Zr₄AgCu (#12) was studied in r2SCAN, where its a equals 11.96 Å, its b equals 3.249 Å, its cell parameter along the c axis equals 6.527 Å, its calculated density equals 7.297 g/cc, its average nearest-neighbor distance equals 2.911 Å and its conventional unit cell angle β equals 105.7 deg.
Within PBE, GaScSi₂O₇ (#5) (remark: doubtful: it includes the strain energy of another functional's geometry) is found to have a ΔH_f of -2.7 eV/atom.
Within PBE, PbGe₂SiO₈ (#3) is found to have a Pb-site bond length averaged over the 6 nearest neighbours of 2.169 Å.
SnCdO₂ (#8) was studied in LDA (remark: doubtful: it includes the strain energy of another functional's geometry), where its ΔH_f equals -1.3 eV/atom.
Within PBE, Ir₃Ni₃GeSi₂ (#174) is found to have a ΔH_f of -0.4 eV/atom.
Within SevenNet-0 (machine-learned potential), α-NaVO₃ (#15) (+0.5% isotropic strain within the (100) plane) is found to have a strain energy per atom of 0.134 meV/atom and an average in-plane stress (tensile positive) of 0.279 GPa.
Ga3AlP4 (Amm2) (-2% biaxial strain in the (001) plane) was studied in PW91, where its calculated electronic band gap equals 1.4 eV.
GdCuPb (#194) was studied in PBEsol, where its net spin moment equals 2.4 μB per atom.
Within PET-OMat-S (machine-learned potential), Al4P2AsSb (Pmm2) (-3% biaxial strain in the (010) plane) is found to have a strain energy per atom of 18.71 meV/atom and an average in-plane stress (tensile positive) of -4.251 GPa.
Within PET-OMat-S (machine-learned potential), PtIn2 (Fm-3m) (-2% biaxial strain in the (001) plane) is found to have a lowest zone-center optical phonon frequency (negative if imaginary) of 118.8 cm-1.
Within r2SCAN, B₇N₄P₃ (#160) is found to have a density of states within about 0.4 eV of the Fermi energy of 0.034 states/eV per atom.
Within MACE-MPA-0 (machine-learned potential), ZnCdO₂ (#123) (+1.2% isotropic strain within the (100) plane) is found to have a strain energy per atom of 2.410 meV/atom and an average in-plane stress (tensile positive) of 2.639 GPa.
Sc2InGaO6 (R3) was studied in PBEsol, where its a equals 5.301 Å, its cell parameter along the c axis equals 14.00 Å, its calculated density equals 5.418 g/cc, its average nearest-neighbor distance equals 2.018 Å, its shortest In–neighbor distance in the first coordination shell equals 2.113 Å and its d_max from In to its first coordination shell equals 2.266 Å.
Ag₂AuSn (#6) was studied in MACE-MPA-0 (machine-learned potential), where its lowest zone-center optical phonon frequency (negative if imaginary) equals 37.23 cm-1.
PbSrHfSnO₆ (#47) was studied in PBE (remark: without LO-TO splitting), where its highest-frequency Γ mode without LO–TO splitting equals 777 cm-1.
CdI2-type HfSe₂ was studied in GW (G₀W₀@PBE), where its calculated smallest direct gap equals 2.141 eV. When it is measured, the smallest direct gap is 2.02 eV (1T, reflectivity).